First-principles data

We ran DFT-LDA on PbGeCSi in P3m1 and found that its density of states within about 0.4 eV of the Fermi level is 0.101 states/eV per atom.

We ran GGA-PBEsol on B6AlInP4As4 in P1 (remark: doubtful: the average over energy may be far from the value at the Fermi level itself, and can even change the other way) and found that its density of states within about 0.4 eV of the Fermi level is 0.104 states/eV per atom.

We ran GGA-PBEsol on a neutral Fe vacancy in iron nickel boride FeNiB2 in Amm2 (supercell size: 24 atoms) and found that its density of states within about 0.4 eV of the Fermi level is 0.441 states/eV per atom, its spin polarisation near the Fermi level is -1.50 %, its net spin moment of the cell is 3.939 μB and its largest spin moment on one atom is 0.938 μB.

When the Cr-W compound CrW3 in Fm-3m is calculated with GGA-PBE, the density of states within about 0.4 eV of the Fermi level is 0.573 states/eV per atom, the shear modulus (Hill average) is 136.4 GPa, the Young's modulus (Hill average) is 353.3 GPa, the highest zone-centre vibration of the computed cell is 246.8 cm⁻¹, the Drude plasma energy (mean over directions) is 5.579 eV and the resistivity times mean free path, ρλ (mean over directions) is 9.109 10⁻¹⁶ Ω m².

When a substitutional Ta impurity at the Nb site (site 1 of 3) in W-Nb compound WNb3 in Pmmm (biaxial ε_∥ = -0.8% in (100) ({110} in cubic indices), 16.7% Ta) is calculated with GGA-PBE, the density of states within about 0.4 eV of the Fermi level is 1.022 states/eV per atom.

We ran GGA-PBEsol on a neutral Sc-on-Na antisite in NaMg4Sc in F-43m (24-atom cell) and found that its density of states within about 0.4 eV of the Fermi level is 0.863 states/eV per atom.

When H substituting for N (next to 2 Hf and 4 Zr) in HfZrN2 in P4/mmm (1 in 16) is calculated with r²SCAN, the density of states within about 0.4 eV of the Fermi level is 0.290 states/eV per atom.

When the tantalum tin selenide TaSnSe4 in P-3m1 is calculated with vdW-DF2, the density of states within about 0.4 eV of the Fermi level is 0.459 states/eV per atom.

We ran DFT-LDA on a neutral Se vacancy (site 1 of 2) in Ti3Se4Te2 in P-3m1 (supercell size: 36 atoms) (remark: doubtful) and found that its density of states within about 0.4 eV of the Fermi level is 0.550 states/eV per atom.

We ran DFT-LDA on a neutral In vacancy (next to 4 As) in In3NAs2 in P3m1 (supercell size: 24 atoms) and found that its density of states within about 0.4 eV of the Fermi level is 0.291 states/eV per atom.

We ran GGA-PBEsol on MnCoPd3Pt3 in P-4m2 and found that its density of states within about 0.4 eV of the Fermi level is 1.150 states/eV per atom, its spin polarisation near the Fermi level is -26.79 % and its largest spin moment on one atom is 3.721 μB.

We ran DFT-LDA on a substitutional Al impurity at the Si site (6-fold site) in ordered NiGe0.25Si0.75 in Amm2 (8.33% Al-doped) and found that its density of states within about 0.4 eV of the Fermi level is 0.276 states/eV per atom.

We ran LAK on the barium titanium niobium sulfide Ba2TiNbS6 in P-3m1 (remark: doubtful: the average over energy may be far from the value at the Fermi level itself, and can even change the other way) and found that its density of states within about 0.4 eV of the Fermi level is 0.107 states/eV per atom.

When Sn3Si3C2Ge4 in Pmm2 is calculated with r²SCAN, the density of states within about 0.4 eV of the Fermi level is 0.112 states/eV per atom.

We ran GGA-PBE on a neutral C vacancy in Ti2CN in P4/mmm (supercell size: 32 atoms) and found that its density of states within about 0.4 eV of the Fermi level is 0.329 states/eV per atom.

When a substitutional Sn impurity at the Si site in ThCr2Si2-type YIr2Si2 (1 out of 10) is calculated with r²SCAN, the density of states within about 0.4 eV of the Fermi level is 0.296 states/eV per atom.

When a neutral Te vacancy (site 3 of 3) in ordered VSe0.5Te1.5 in P3m1 (supercell size: 24 atoms) is calculated with PBE+D3(BJ), the density of states within about 0.4 eV of the Fermi level is 0.638 states/eV per atom, the spin polarisation near the Fermi level is -7.64 %, the net spin moment of the cell is 3.537 μB and the largest spin moment on one atom is 0.873 μB.

We ran r²SCAN on the tantalum tungsten molybdenum sulfide TaWMo2S8 in P-6m2 (remark: doubtful) and found that its density of states within about 0.4 eV of the Fermi level is 0.167 states/eV per atom.

When F substituting for O (6-fold site) in NaTi2O3 in P-3m1 (16.7% F) is calculated with AM05, the density of states within about 0.4 eV of the Fermi level is 0.573 states/eV per atom.

We ran vdW-DF-C09 on a neutral Se vacancy (next to 3 W) in TaWS2Se2 in P3m1 (supercell size: 24 atoms) and found that its density of states within about 0.4 eV of the Fermi level is 0.421 states/eV per atom.

We ran PBE+D3(BJ) on Ba7Ga4As9 in Pmmn and found that its density of states within about 0.4 eV of the Fermi level is 0.085 states/eV per atom.

We ran r²SCAN+D4 on a substitutional Hg impurity at the Tl site in Ba-Mg-Tl compound BaMg2Tl in Fm-3m (1 out of 8) and found that its density of states within about 0.4 eV of the Fermi level is 0.372 states/eV per atom.

We ran GGA-PBEsol on Cu substituting for Fe in a sheet of FeBr2 (14.3% Cu) and found that its density of states within about 0.4 eV of the Fermi level is 0.853 states/eV per atom, its spin polarisation near the Fermi level is -88.85 %, its net spin moment of the cell is 25 μB and its largest spin moment on one atom is 3.415 μB.

We ran r²SCAN on the lanthanum manganese germanide LaMn2Ge2 in I4/mmm and found that its density of states within about 0.4 eV of the Fermi level is 0.746 states/eV per atom, its spin polarisation near the Fermi level is -10.83 % and its largest spin moment on one atom is 3.206 μB. When it is measured, the ordered moment is 3 μB (for Mn, 2 K, neutron diffraction).